Simulation summary

According to MACE-MPA-0 (machine-learned potential), In2GaPAs2 [Imm2] has an elastic Debye temperature of 252.8 K.
According to r2SCAN, a sheet of WS2 has an ionization potential of 5.92 eV.
At the SevenNet-l3i5+D3(BJ) (machine-learned potential) level, LiBGeO4 [I-4] shows an energy of formation of -2.14 eV per atom.
At the MS2 level, Al3P2As [P3m1] (uniaxial [0001] strain of +1.5%, laterally clamped) shows a theoretical smallest direct gap of 2.850 eV.
At the GLLB-SC level, ordered Ti0.5Zr0.5S2 [P3m1] (uniaxially strained by -0.75% along [11-20]) shows a theoretical smallest direct gap of 1.105 eV.
According to PET-MAD-S 1.6 (machine-learned potential), Nb3TiN4 [P-6m2] ((0001) in-plane biaxial strain of -3%) has an energy relative to the unstrained cell of 36.60 meV/atom and a mean in-plane stress, positive in tension of -19.32 GPa.
According to PET-OMat-S (machine-learned potential), IrCuAl3 [P3m1] has a lowest optical phonon at the zone centre (negative if imaginary) of 130.2 cm⁻¹.
At the PBE+D3(BJ) level, ordered SnS0.75Se1.25 [Cm] (Cm-ordered, unlike-pair fraction 46%) shows a lattice constant a of 24.66 Å, a lattice constant b of 3.779 Å, a lattice constant c of 6.532 Å, a density of 5.454 g/cm³, a mean distance to the nearest neighbour of 2.648 Å and a β of the conventional cell of 105.0 °.
According to LDA+U, ilmenite-type manganese metastannate ((0001) in-plane biaxial strain of -3%) has a largest spin moment on one atom of 4.598 μB.
At the PBE+U+SOC level, LiCuClBr [P3m1] (remark: without LO-TO splitting) shows a top optical phonon of 341 cm⁻¹.
According to PBEsol, MgBi2TiO6 [R-3] ((0001) in-plane biaxial strain of +0.5%) has a strain normal to the (0001) plane of -0.245 %.
According to PBEsol, Cu3In5 [Pm] ((001) in-plane biaxial strain of -1%) has a theoretical band gap of 0.00 eV.
At the rigid-ion Morse (force field) level, SnSiO4 [Cmmm] (+2.4% biaxial strain in the (010) plane) shows a volume of 10.5 Å³ per atom.
According to revTPSS, Ni3GeSi2 [Pmm2] (remark: doubtful: it includes the strain energy of another functional's geometry) has an energy of formation of -0.45 eV per atom.
According to PET-OMat-S (machine-learned potential), RuFe3Si4 [R3] ((0001) in-plane biaxial strain of -1%) has a volume of 11.5 Å³ per atom.
According to LDA (VWN), FeCoNi2 [R-3m] ((0001) in-plane biaxial strain of -0.5%) has a net moment of 1.28 μB per atom.
At the PBEsol level, Ti3Ta2Ru4Cu [P4mm] (-0.8% biaxial strain in the (001) plane) shows a density of states within about 0.2 eV of the Fermi level of 0.480 states/eV per atom, an energy relative to the unstrained cell of 2.399 meV/atom and a mean in-plane stress, positive in tension of -3.126 GPa.
According to PBE, PdPt2 [P63/mmc] has an energy of formation of 0.14 eV per atom.
According to r2SCAN, MgIn3 [Pm-3m] has a volume of 24.3 Å³ per atom.
According to SevenNet-l3i5 (machine-learned potential), ordered Cd0.5Zn0.5Te [P3m1] (uniaxially strained by +1.6% along [1-100]) has a volume of 33.2 Å³ per atom.
According to PBE, ScAl3O6 [Cm] has a volume of 10.3 Å³ per atom.
At the Stillinger-Weber (force field) level, ordered Cd0.5Zn0.5S0.5Se0.5 [R3m] (biaxially strained by +1% in the (0001) plane, cell otherwise fixed) shows a lowest optical phonon at the zone centre (negative if imaginary) of 93.07 cm⁻¹.
At the rev-vdW-DF2 level, ordered In0.25Al0.75As [P2/m] (at p = 7.5 GPa) shows a volume of 18.6 Å³ per atom.
At the PBEsol level, Tl2Ag2SnS4 [Ibam] shows a volume of 23.9 Å³ per atom.
According to TPSS, Rb2Mg8YLuSb8 [C2/m] has a hole mass (harmonic mean over directions) of 0.206 m_e.
According to PBEsol, CaZn2Cu3 [Cmmm] (uniaxially strained by +1.5% along [100]) (remark: doubtful: the k-mesh, or the interpolation on it, may be too coarse) has a density of states within about 0.2 eV of the Fermi level of 0.446 states/eV per atom.
At the PBE level, B2 nickel monoaluminide (remark: without LO-TO splitting) shows a top optical phonon of 290 cm⁻¹.
At the PBE+D3(BJ) level, LuScO2Cl2 [P4mm] (remark: doubtful: the cell is unstable against strain in DFT) shows an elastic constant C11 of 181.6 GPa, an elastic constant C12 of 53.40 GPa, an elastic constant C13 of 34.20 GPa, an elastic constant C33 of 19.91 GPa and an elastic constant C44 of -21.96 GPa.
At the PBE level, zinc-blende CdTe [F-43m] (+1% uniaxial strain along [111], other dimensions held) (remark: without LO-TO splitting) shows a top optical phonon of 128 cm⁻¹. In experiments on unstrained CdTe (F-43m), the highest zone-centre phonon is 141 cm⁻¹ (Raman scattering).
At the PET-OMat-S (machine-learned potential) level, LiCrMn3O8 [P-1] shows a volume of 11.6 Å³ per atom.
At the SevenNet-0+D3(BJ) (machine-learned potential) level, Li6LaYSb4 [P2/m] shows a volume of 21.1 Å³ per atom.
At the r2SCAN level, fluorite-type gold dialuminide shows a volume of 18.1 Å³ per atom. In experiments on it, the volume is 18.00 Å³/atom (diffraction).